{"formula": "anatase-type tin dioxide", "xc": "rigid-ion Morse (force field)", "volume [A^3/atom]": 13.2, "observed": "SnO2 (P42/mnm): volume = 11.97 Å³/atom (diffraction)"}
{"formula": "cubic perovskite yttrium orthoaluminate", "xc": "CHGNet 0.3.0 (machine-learned potential)", "volume [A^3/atom]": 10.2, "observed": "YAlO3 (P63/mmc): volume = 12.34 Å³/atom (diffraction)"}
{"formula": "Al1 As1 In1 P1", "sg": "#25", "xc": "PBEsol", "volume [A^3/atom]": 24.0}
{"formula": "intermetallic LiCu3", "sg": "#139", "case": "biaxial ε∥ = -1.5%, (110) plane", "xc": "PBE", "volume [A^3/atom]": 12.0}
{"formula": "Cd1 S2 Te2 Zn3", "sg": "#35", "case": "+1.5% strain applied along the [001] axis", "xc": "PBEsol", "volume [A^3/atom]": 24.8}
{"formula": "ordered Ge0.375Si0.625", "sg": "#25", "case": "biaxial ε∥ = +3%, (001) plane", "xc": "GFN1-xTB (tight binding)", "volume [A^3/atom]": 23.5}
{"formula": "Li6ZnO4 (lithium zinc oxide)", "sg": "#137", "case": "biaxial ε∥ = +1%, (001) plane", "xc": "rigid-ion Morse (force field)", "volume [A^3/atom]": 9.1}
{"formula": "ScMoMnCo", "sg": "P4mm", "xc": "LDA", "remark": "doubtful", "volume [A^3/atom]": 13.3}
{"formula": "ZrWC (zirconium tungsten carbide)", "sg": "#156", "xc": "CHGNet 0.3.0 (machine-learned potential)", "volume [A^3/atom]": 14.4}
{"formula": "ordered AlP0.25As0.75", "sg": "#25", "xc": "GFN1-xTB (tight binding)", "volume [A^3/atom]": 21.5}
{"formula": "PtFeNi6", "sg": "Fm-3m", "xc": "PET-OMat-S (machine-learned potential)", "volume [A^3/atom]": 11.6}
{"formula": "Zr2AlC MAX phase", "sg": "#194", "case": "at p = 3 GPa", "xc": "r2SCAN", "volume [A^3/atom]": 17.0}
{"formula": "NiSi", "sg": "Pmmn", "xc": "PET-OMat-S (machine-learned potential)", "volume [A^3/atom]": 11.6, "observed": "NiSi (Pnma): volume = 12.15 Å³/atom (diffraction)"}
{"formula": "Ge1 Si1 W1", "sg": "#8", "case": "+2% strain applied along the [010] axis", "xc": "r2SCAN", "volume [A^3/atom]": 14.4}
{"formula": "L11 NiCu", "case": "-0.8% strain applied along the [1-100] axis", "xc": "PET-MAD-S 1.6 (machine-learned potential)", "volume [A^3/atom]": 10.8}
{"formula": "In2SbAs", "sg": "P1", "xc": "PET-OMat-S (machine-learned potential)", "volume [A^3/atom]": 33.0}